Computed values

Compound & Symmetry & System & Functional & Calculated energy gap [eV] & expt. \\
\hline
Mo2Se3Te & P-6m2, no. 187 & - & SCAN+rVV10 & 0.56 & Mo2Se3Te (alloy, P63/mmc): optical gap = 1.42 eV (1 layer, photoluminescence peak) \\
In2GaAl2N5 & I-4m2, no. 119 & - & HSE & 2.18 & - \\
ZrSc2Pt3Pd3In3 & Imm2, no. 44 & +2% equibiaxial strain in (100) & rev-vdW-DF2 & 0.00 & - \\
TaO & P4/nmm & - & MN12-SX & 0.00 & - \\
Sn3Ge4 & R-3m, no. 166 & - & GGA-PBEsol & 0.00 & - \\
Nb2VBi & P4/mmm, no. 123 & - & HSE & 0.00 & - \\
Ni3Sb & Pm-3m, no. 221 & - & HISS & 0.00 & - \\
CaAgPO4 & I-4, no. 82 & - & r²SCAN & 2.73 & - \\
Ba2IrNi & R3m & - & DFT-LDA & 0.00 & - \\
ZrNbTiN3 & P6322, no. 182 & - & rSCAN & 0.00 & - \\
In6AsP3Sb2 & P1 & - & HSE12s & 0.52 & - \\
SnSi4 & R-3m, no. 166 & - & PBE0 & 1.24 & - \\
Al3As2Bi & Imm2, no. 44 & with the lattice vectors of Al3As2Sb & DD-RSH-CAM & 1.18 & - \\
AgAlO2 & I-42d, no. 122 & - & GW (G0W0@HSE06) & 3.05 & AgAlO2 (Pna21): band gap = 2.95 eV (powder) \\
TiSn3Te8 & P2/m & - & DFT-LDA & 0.00 & - \\
HfTaGe & P4/nmm, no. 129 & - & HISS & 0.00 & - \\